DFT results

Compound & Space group & Case & Functional & Remark & Result & measured \\
\hline
ordered Hg0.25Zn0.75S0.5Se0.5 & Cm & - & LDA & doubtful: it includes the strain energy of another functional's geometry & ΔHf -0.60 eV/atom & - \\
ordered Sn0.375Ge0.0625Si0.5625 & R3m & - & r2SCAN+rVV10 & doubtful: it includes the strain energy of another functional's geometry & ΔHf 0.16 eV/atom & - \\
ScInGa2O6 & R3 & R3 order with 100% unlike pairs & PBEsol & - & a-axis lattice constant 5.221 Å; lattice parameter c 13.79 Å; ρ_calc 6.049 g/cm3; average distance from each atom to its closest neighbor 1.970 Å & - \\
GeSi9 & R3m & -1% uniaxial strain along [1-100] & PBE & - & V/N 20.6 Å³/atom & - \\
ZrSiC2 & P3m1 & +3% uniaxial strain along [1-100], other dimensions held & PBE & - & average distance from each atom to its closest neighbor 2.001 Å; shortest Si–neighbor distance in the first coordination shell 1.865 Å; first-shell Si bond distance (max.) 2.073 Å & - \\
In3GaAs4 & R3m & +0.8% biaxial strain in the (0001) plane & MACE-MPA-0 (machine-learned potential) & - & frequency of the lowest Γ-point optical mode (negative values denote imaginary frequencies) 36.58 cm-1 & - \\
ZnGeN2 & R3m & - & r2SCAN & - & ΔHf -0.13 eV/atom & - \\
ordered Sc0.75In0.25N & C2/m & - & PBEsol & - & hole effective mass mh* harmonically averaged over directions 0.420 m_0 & - \\
ZnSnO3 & R3c & - & r2SCAN & - & V/N 11.2 Å³/atom & - \\
ZrW2TaSi4 & Pm & - & PBEsol & - & average Ta-site bond length (7 nearest neighbors) 2.600 Å & - \\
Al3PAsBi & Imm2 & - & MACE-MPA-0 (machine-learned potential) & - & ΔHf -0.28 eV/atom & - \\
NaTi2VF11 & C2/m & - & PBE+U & - & ΔHf -3.51 eV/atom & - \\
ZrTe2 & Cmc21 & - & PBE+D3(BJ) & - & ρ_calc 6.590 g/cm3; average distance from each atom to its closest neighbor 2.886 Å; a-axis lattice constant 3.876 Å; lattice constant b 6.740 Å; lattice parameter c 13.37 Å; smallest separation between any zirconium atom and another atom 2.882 Å & ZrTe2 (P-3m1): density 6.38 g/cm³ \\
4H-SiC & - & at 6 GPa & PET-OMat-S (machine-learned potential) & - & V/N 10.2 Å³/atom & SiC (R3m) at ambient pressure: volume 10.35 Å³/atom (diffraction) \\
ordered Ge0.75Si1.25C & Pm & +1.6% biaxial strain in the (100) plane, other dimensions held & r2SCAN & - & mean density of states in a window of roughly ±0.4 eV centred on EF 0.155 states/eV per atom; mean in-plane stress (negative in compression) 4.164 GPa & - \\
θ-CuGa2 & P4/mmm & -2.25% biaxial strain in the (001) plane & vdW-DF-cx & - & V/N 15.0 Å³/atom & unstrained CuGa2 (P4/mmm): volume 15.59 Å³/atom (diffraction) \\
InGaAlAs3 & Imm2 & -1.5% uniaxial strain along [010], other dimensions held & PBE & - & total energy per atom referenced to zero strain 2.186 meV/atom; uniaxial stress σ (positive in tension) -1.746 GPa & - \\
CoNi2Si6 & P-3m1 & +1.5% biaxial strain in the (0001) plane, other dimensions held & revPBE & - & computed bandgap 0.00 eV & - \\
MgSiP2 & Pna21 & - & PBEsol & - & ΔHf -0.41 eV/atom & - \\
Al & Fm-3m & - & SCAN & - & density of states at the Fermi level 0.404 states/eV per atom; average electron speed at the Fermi level 14.49 10⁵ m/s & - \\
ordered AlP0.5As0.5 & R3m & +3.6% shear strain between [0001] and [1-100] & MACE-MPA-0 (machine-learned potential) & - & total energy per atom referenced to zero strain 3.010 meV/atom; shear component of the stress tensor 1.207 GPa & - \\
ordered MnHg0.5Cd0.5 & Fm-3m & - & revTPSS & - & computed bandgap 0.00 eV & - \\
VTe2 & - & two-dimensional (2D) nanosheet, on the lattice of MoTe2 & PBE & - & net magnetic moment μ 0.33 Bohr magnetons per atom & - \\
ordered Ge0.2Si0.8C & P3m1 & - & PBE & - & computed smallest valence-to-conduction band gap at the same k-point 2.992 eV & - \\